When cubic IrGa3 [Pm-3n] is calculated with GGA-PBE, the formation energy per atom is -0.26 eV/atom. Experimentally, IrGa3 (P42/mnm) has a formation enthalpy of -165 kJ/mol, or -0.427 eV/atom (298 K, direct synthesis calorimetry). We ran r²SCAN on rhombohedral Sr2MnZrO6 [R-3] and found that its D_calc is 5.61 g cm⁻³, its energy relative to competing phases is -2 meV/atom and its energy of cohesion is 6.07 eV/atom. When VOF [P41212] is calculated with r²SCAN+U, the largest atomic magnetic moment is 1.53 Bohr magnetons, the saturation magnetic polarisation J_s is 0.71 T and the energetic preference for ferromagnetism over the lowest-lying alternative ordering is 18 meV per magnetic atom. We ran GGA-PBE on anyuiite (AuPb2) and found that its computed energy band gap is 0.00 eV. Experiment gives AuPb2 (I4/mcm) a band gap of 0 eV (a metal, no gap). We ran r²SCAN on Ti2PbC [P63/mmc] and found that its formation energy per atom is -0.68 eV/atom. We ran r²SCAN+rVV10 on hexagonal HfZr4Sb4 [P-6c2] and found that its formation energy per atom is -0.76 eV/atom. We ran r²SCAN+U on monoclinic MoO2(SeO3) [Cc] and found that its mean atomic volume is 15.9 Å³ per atom. We ran r²SCAN+U on cubic KBaFeRhO6 [F-43m] and found that its largest atomic magnetic moment is 3.88 Bohr magnetons and its saturation magnetic polarisation J_s is 0.00 T. We ran GGA-PBE on cubic CrNi6Sb [Fm-3m] and found that its largest atomic magnetic moment is 2.51 Bohr magnetons, its saturation magnetic polarisation J_s is 0.33 T, its Fermi-level spin polarization magnitude is 62 % and its energetic preference for ferromagnetism over the lowest-lying alternative ordering is 109 meV per magnetic atom. When orthorhombic K5AuSb2 [Pmmn] is calculated with r²SCAN+rVV10, the formation energy per atom is -0.43 eV/atom. We ran r²SCAN on tetragonal Re2GaAlGe2 [P4/nmm] and found that its shear modulus is 156.7 GPa and its Young's modulus of elasticity is 375 GPa. We ran GGA-PBE on rhombohedral CrHS2 [R3m] and found that its mean atomic volume is 16.3 Å³ per atom. We ran r²SCAN on tetragonal Mn2Ni4GaSn [P4/mmm] and found that its largest atomic magnetic moment is 3.82 Bohr magnetons, its saturation magnetic polarisation J_s is 1.09 T, its Fermi-level spin polarization magnitude is 29 % and its energetic preference for ferromagnetism over the lowest-lying alternative ordering is 34 meV per magnetic atom. We ran HSE on rhombohedral RbInH [R-3m] and found that its mean atomic volume is 28.9 Å³ per atom. When monoclinic Na2MgNiF6 [Pc] is calculated with r²SCAN+U, the magnetic moment is 0.00 Bohr magnetons per atom. We ran r²SCAN on hexagonal NaZrS2 [P6_3/mmc] and found that its formation energy per atom is -1.73 eV/atom. We ran r²SCAN on Nb7Si2O11 [P-3m1] and found that its mean atomic volume is 11.3 Å³ per atom. We ran GGA-PBE on TaNb4OsSi2 [I4/mcm] and found that its D_calc is 9.97 g cm⁻³, its energy relative to competing phases is 139 meV/atom, its energy of cohesion is 7.12 eV/atom and its total density of states (TDOS) at E_F is 0.77 per eV per atom. We ran r²SCAN+rVV10 on r-BS [R-3m] and found that its magnetic moment is 0.00 Bohr magnetons per atom. We ran r²SCAN on orthorhombic WBeB2 [Pnma] and found that its D_calc is 10.49 g cm⁻³, its energy relative to competing phases is 125 meV/atom, its energy of cohesion is 6.20 eV/atom and its total density of states (TDOS) at E_F is 0.20 per eV per atom. We ran r²SCAN+rVV10 on rhombohedral Ag3AuO2 [R-3m] and found that its mean atomic volume is 17.4 Å³ per atom. We ran r²SCAN+U+rVV10 on monoclinic Fe3VO6 [Cm] (remark: the magnetic order is undecided) and found that its largest atomic magnetic moment is 3.90 Bohr magnetons, its saturation magnetic polarisation J_s is 0.32 T and its energetic preference for ferromagnetism over the lowest-lying alternative ordering is -200 meV per magnetic atom. We ran r²SCAN+U on orthorhombic Cs3NiO4 [Pnma] and found that its mean atomic volume is 23.0 Å³ per atom. When tetragonal Cs2V4O9 [I-42d] (bands: r2scan) is calculated with constrained RPA (on r²SCAN's bands without spin), the on-site Coulomb repulsion U in the frontier d bands from constrained RPA is 3.2 eV and the cRPA U/W ratio of the frontier d bands is 3.24.